How well do first-principles methods describe C5H9GdN2O8 (C2221)?

### Volume
| source | value | notes |
|---|---|---|
| r2SCAN+rVV10 | 10.47 Å³/atom | calculated |
| experiment | 10.56 Å³/atom | 296 K, diffraction |